DFT results

r2SCAN, harmonic gives Ti4GeN3 [P63/mmc] (element: Ge) a r2SCAN wavenumber of the lowest Γ-point optical phonon (negative when imaginary) of 69 1/cm, a highest zone-centre mode frequency from r²SCAN, neglecting LO–TO splitting of 576 1/cm, a lowest wavenumber of the cell-doubling phonons calculated with r2SCAN (negative if imaginary) of 38 1/cm, a phonon ω_min (r2SCAN, negative if imaginary, else 0) of 0 1/cm, a highest lattice vibrational frequency from the r2SCAN meta-GGA of 594 1/cm and a phonon DOS centroid (r2SCAN) of 352 1/cm.
r2SCAN, harmonic predicts that MnP-type NiSi has a r2SCAN wavenumber of the lowest Γ-point optical phonon (negative when imaginary) of 159 1/cm, a highest zone-centre mode frequency from r²SCAN, neglecting LO–TO splitting of 413 1/cm, a lowest wavenumber of the cell-doubling phonons calculated with r2SCAN (negative if imaginary) of 112 1/cm, a phonon ω_min (r2SCAN, negative if imaginary, else 0) of 0 1/cm, a highest lattice vibrational frequency from the r2SCAN meta-GGA of 413 1/cm and a phonon DOS centroid (r2SCAN) of 264 1/cm. Experiment gives NiSi (Pnma) a highest zone-centre phonon of 398 cm⁻¹ (film, Raman scattering at room temperature).
r2SCAN+rVV10, harmonic predicts that ZrMo2O8 [C2/m] has a r2SCAN wavenumber of the lowest Γ-point optical phonon (negative when imaginary) of 81 1/cm, a highest zone-centre mode frequency from r²SCAN, neglecting LO–TO splitting of 992 1/cm, a lowest wavenumber of the cell-doubling phonons calculated with r2SCAN (negative if imaginary) of 45 1/cm, a phonon ω_min (r2SCAN, negative if imaginary, else 0) of 0 1/cm, a highest lattice vibrational frequency from the r2SCAN meta-GGA of 1007 1/cm and a phonon DOS centroid (r2SCAN) of 385 1/cm.
r2SCAN, harmonic gives dolomite CaMg(CO3)2 [R-3] a r2SCAN wavenumber of the lowest Γ-point optical phonon (negative when imaginary) of 152 1/cm, a highest zone-centre mode frequency from r²SCAN, neglecting LO–TO splitting of 1453 1/cm, a lowest wavenumber of the cell-doubling phonons calculated with r2SCAN (negative if imaginary) of 77 1/cm, a phonon ω_min (r2SCAN, negative if imaginary, else 0) of 0 1/cm, a highest lattice vibrational frequency from the r2SCAN meta-GGA of 1585 1/cm and a phonon DOS centroid (r2SCAN) of 572 1/cm. Experiment gives it a highest zone-centre phonon of 1441 cm⁻¹ (295 K, Raman).